1. Ag2In5, (001) film, about 7 Å thick ({210} on the underlying cubic axes): r2SCAN (remark: doubtful) electronic density of states near the Fermi level (within about 0.2 eV) 0.365 states/eV per atom
2. (10-10) Co1 Si1 Ti1 surface (P-62m, no. 189), 20.6 Å thin film: LDA electronic density of states near the Fermi level (within about 0.2 eV) 0.864 states/eV per atom
3. (11-20) Ba1 Ga1 Pt1 Zn1 surface (R3m, no. 160), 8.8 Å thin film: r2SCAN electronic density of states near the Fermi level (within about 0.2 eV) 0.610 states/eV per atom
4. In (Im-3m), (001) surface, 5.7 Å film: PBE (remark: doubtful) electronic density of states near the Fermi level (within about 0.2 eV) 0.599 states/eV per atom
5. Cu, (111) slab, thickness ~8 Å, Al replacing the outermost Cu atoms: LDA (VWN) electronic density of states near the Fermi level (within about 0.2 eV) 0.314 states/eV per atom
6. (111) cubic PdSe2 surface, 3.6 Å thin film: r2SCAN electronic density of states near the Fermi level (within about 0.2 eV) 0.981 states/eV per atom
7. α-MoSi2 (I4/mmm), (001) surface, 3.9 Å film: PBE electronic density of states near the Fermi level (within about 0.2 eV) 1.133 states/eV per atom
8. (010) C1 Hf2 N2 Ti1 surface (Imm2, no. 44), 11.3 Å thin film: PBE+rVV10L electronic density of states near the Fermi level (within about 0.2 eV) 0.365 states/eV per atom
9. Co (Fm-3m): PBE electronic density of states near the Fermi level (within about 0.2 eV) 1.181 states/eV per atom, Fermi velocity averaged over the Fermi surface 3.718 10⁵ m/s, spin polarization around the Fermi energy -73.50 %, maximum site-projected spin moment 1.745 μB [measured: Co (cubic close-packed (fcc), nanocrystalline, Fm-3m): ordered moment = 1.8 μB (film, 21.6 nm, for Co, 300 K, SQUID magnetometry)]
10. (010) Ge2 Si2 Ta1 W1 surface (Amm2, no. 38), 7.0 Å thin film: PBEsol electronic density of states near the Fermi level (within about 0.2 eV) 0.689 states/eV per atom
11. CoCu, (11-20) film, about 7 Å thick, with Ni for the outermost Co: PBEsol electronic density of states near the Fermi level (within about 0.2 eV) 1.024 states/eV per atom, spin polarization around the Fermi energy -70.12 %, maximum site-projected spin moment 1.673 μB
12. Cd1 O1, (001) slab, thickness ~7 Å, Mn replacing the outermost Cd atoms: revPBE electronic density of states near the Fermi level (within about 0.2 eV) 0.067 states/eV per atom, spin polarization around the Fermi energy 99.35 %, maximum site-projected spin moment 4.434 μB
13. FeI2 (P-3m1), sheet, 3 layers: r2SCAN+rVV10 (remark: not the ground state) electronic density of states near the Fermi level (within about 0.2 eV) 0.887 states/eV per atom, spin polarization around the Fermi energy -100 %, maximum site-projected spin moment 3.505 μB
14. (10-10) Au1 Cu2 Ni6 Sn3 surface (P-3m1, no. 164), 10.9 Å thin film: r2SCAN+rVV10 electronic density of states near the Fermi level (within about 0.2 eV) 0.585 states/eV per atom
15. (110) Au1 Pd1 surface (P4/nmm, no. 129), 6.1 Å thin film: PBE electronic density of states near the Fermi level (within about 0.2 eV) 1.103 states/eV per atom
16. L10 MnGa (P4/mmm), (110) surface, 7.7 Å film: PBE electronic density of states near the Fermi level (within about 0.2 eV) 0.826 states/eV per atom, maximum site-projected spin moment 2.994 μB
17. Co1 Rh1 (R-3m, no. 166): vdW-DF-C09 electronic density of states near the Fermi level (within about 0.2 eV) 1.597 states/eV per atom, Fermi velocity averaged over the Fermi surface 3.402 10⁵ m/s, spin polarization around the Fermi energy -21.94 %, maximum site-projected spin moment 1.753 μB
18. (010) Ce2 Cu3 Zn1 surface (Cm, no. 8), 4.4 Å thin film: PBEsol electronic density of states near the Fermi level (within about 0.2 eV) 2.436 states/eV per atom
19. (10-10) Al2 N1 P1 surface (R-3m, no. 166), 5.5 Å thin film: PBE+D3(BJ) (remark: doubtful: the k-mesh, or the interpolation on it, may be too coarse) electronic density of states near the Fermi level (within about 0.2 eV) 0.262 states/eV per atom
20. L21 AuAgZn2: r2SCAN+rVV10 electronic density of states near the Fermi level (within about 0.2 eV) 0.224 states/eV per atom, Fermi velocity averaged over the Fermi surface 14.97 10⁵ m/s
21. WMo3 (R-3m): PBE electronic density of states near the Fermi level (within about 0.2 eV) 0.589 states/eV per atom, Fermi velocity averaged over the Fermi surface 7.345 10⁵ m/s
22. (110) Mo2 Nb1 Ta1 surface (Fm-3m, no. 225), 6.8 Å thin film: PBEsol electronic density of states near the Fermi level (within about 0.2 eV) 1.145 states/eV per atom
23. (0001) hexagonal Ni3Sn surface, 4.2 Å thin film: PBEsol electronic density of states near the Fermi level (within about 0.2 eV) 1.424 states/eV per atom
24. (10-10) Al2 Cu1 surface (P-3m1, no. 164), 7.4 Å thin film: PBE electronic density of states near the Fermi level (within about 0.2 eV) 0.324 states/eV per atom